Calculated properties

HSE gives the Fe-Pd-Al compound Fe₂Pd₈Al [C2/m, monoclinic] a theoretical band gap Eg of 0.00 eV.
r²SCAN gives a neutral germanium vacancy (V_Ge) in Si₄C₃Ge [Pmn2₁, orthorhombic] (32-atom supercell) a N(E) within ~0.4 eV of EF of 0.106 states/eV per atom.
GGA-PBEsol gives YbRh₂Si₂ (ytterbium dirhodium disilicide) [I4/mmm, tetragonal] a N(E) within ~0.4 eV of EF of 2.375 states/eV per atom.
r²SCAN gives the LuTlPo₂ (11-20) surface [R-3m, rhombohedral] (6.6 Å thick film) an E_vac − E_CBM of 3.62 eV.
SOGGA predicts that strontium at the lanthanum position (Sr_La) in LaRuGeSi₂ [I4mm, tetragonal] (1 in every 9 substituted) has a N(E) within ~0.4 eV of EF of 0.385 states/eV per atom.
optB88-vdW gives a neutral sulfur vacancy (V_S) (next to 3 Hf, 3 S and 1 Zr) in HfZr₂S₆ (hafnium zirconium sulfide) [P-3m1, trigonal] (36-atom cell, μi = μi(pure element)) (remark: doubtful: it includes the strain energy of another functional's geometry) a defect formation enthalpy ΔHf of -0.53 eV.
GGA-PBEsol gives Mn3Sn2 [R-3m] (remark: not the ground state) a length of lattice vector a of 5.289 Å, a c-axis lattice parameter of 19.04 Å, a density of 8.688 g/cc, a nearest-neighbor distance averaged over all atoms of 2.520 Å and a smallest interatomic separation of 2.417 Å.
PET-OMat-S (machine-learned potential) gives Mg2AgInS4 [Cm] a ΔHf of -0.91 eV/atom.
r²SCAN gives ruthenium at the zinc position (Ru_Zn) (site 2 of 2) in 4H-zinc(II) sulfide [P6₃mc, hexagonal] (1 in every 16 substituted) a length of lattice vector a of 3.801 Å, a c-axis lattice parameter of 12.52 Å, an average nearest-neighbor distance at the 4-coordinate dopant site of 2.346 Å and a relative change in volume per atom of 0.065 %.
Experiment gives DyPd2In (Fm-3m) a = 6.72 Å. GGA-PBEsol predicts that Heusler DyPd₂In has a length of lattice vector a of 6.694 Å, a density of 10.85 g/cc, a nearest-neighbor distance averaged over all atoms of 2.899 Å and a mean interatomic distance between indium and its 8 nearest neighbouring atoms of 2.899 Å.
rev-vdW-DF2 predicts that YLuCl₂Br₄ [C2, monoclinic] has a volume per atom of 32.5 Å3/atom.
HSE predicts that HfCoSi (hafnium cobalt silicide) [P4/nmm, tetragonal] has a N(E) within ~0.2 eV of EF of 0.505 states/eV per atom.
HSE gives TaWMo2Ru2Pt2 [Cmmm] a N(E) within ~0.4 eV of EF of 0.487 states/eV per atom and a WMoRuPt–TaMoRuPt mixing energy (Pmmm endmembers as reference) of -3.484 meV/atom.
DFT-LDA predicts that BaSrPd₂Te₂ (barium strontium palladium telluride) [Pc, monoclinic] (remark: doubtful: it includes the strain energy of another functional's geometry) has a ΔHf of -1.12 eV/atom.
rev-vdW-DF2 predicts that a (10-10)-oriented surface of Sc-Ti-Zn compound ScTi₂Zn₆ [P6/mmm, hexagonal] (12.7 Å thick film) (remark: doubtful: it includes the strain energy of another functional's geometry) has a specific surface energy of 1.68 J/m^2.
HISS gives a (110)-oriented surface of Y₂CuO₄ (yttrium copper oxide) [Cmce, orthorhombic] (9.8 Å thick film) a theoretical band gap Eg of 1.04 eV.